ordered Sn0.5Si0.125Ge0.375 in Pmm2, orthorhombic, +6.75% shear strain between [001] and [100] | PBEsol | density of states N(E) averaged over approximately EF ± 0.2 eV: 0.136 states/eV per atom | total energy per atom referenced to zero strain: 13.30 meV/atom | shear stress σs: 2.220 GPa
Ba2ScAuO4 in P4/mmm, tetragonal | SCAN+rVV10 | hole eff. mass (directional harmonic avg.): 0.941 m₀
ZrTaTiSi6 in P2 | BLYP | formation energy per atom: -0.2 eV per atom
Ba2LaS3 in P-3m1, trigonal, on the lattice of Ca2LaS3 | r2SCAN | mean distance to the closest neighbouring atom: 2.849 Å | average distance from the Ba site to its 6 nearest neighbors: 2.931 Å
ZrTiAg in I4mm, tetragonal, +2% uniaxial strain along [100], other dimensions held | PET-OMat-S (machine-learned potential) | frequency of the lowest Γ-point optical mode (negative values denote imaginary frequencies): 110.7 cm⁻¹
Zn3Al3SbAs2Se3 in Cm, monoclinic | vdW-DF3-opt2 | formation energy referenced to the R3m phases of ZnAlAsSe and ZnAlSbSe: 1.231 meV/atom
Pt2Mo-type VNi2, -0.8% biaxial strain in the (010) plane | MACE-MPA-0 (machine-learned potential) | average volume per atom: 11 A^3/atom [experiment: unstrained VNi2 (Immm): volume = 11.57 Å³/atom (diffraction)]
Rb2MnCl5Br in I4mm, tetragonal | TASK | total magnetic moment per atom: 0.3 μ_B/atom
BaTaO3 in Pm-3m, cubic | PET-OMAD-S (machine-learned potential) | Poisson's ratio (Voigt–Reuss–Hill average): 0.288 | polycrystalline longitudinal sound velocity: 5.957 km s⁻¹ | polycrystalline transverse sound velocity: 3.251 km s⁻¹ | θD from the mean sound velocity: 453.0 K
ordered Ba2Se0.5S2.5 in Cm, monoclinic | r2SCAN | mean nearest-neighbor distance dNN(Se): 2.320 Å | mean nearest-neighbor distance dNN(S): 2.589 Å
RbK2ScCl6 in R-3, rhombohedral, +1.5% uniaxial strain along [11-20], other dimensions held | r²SCAN+D3(BJ) (remark: without LO-TO splitting) | maximum zone-center phonon frequency (no LO-TO splitting): 286 cm⁻¹
Cs2AuCdI in P4/nmm, at 8 GPa | rMS-RPBEl | calculated bandgap: 0.0 eV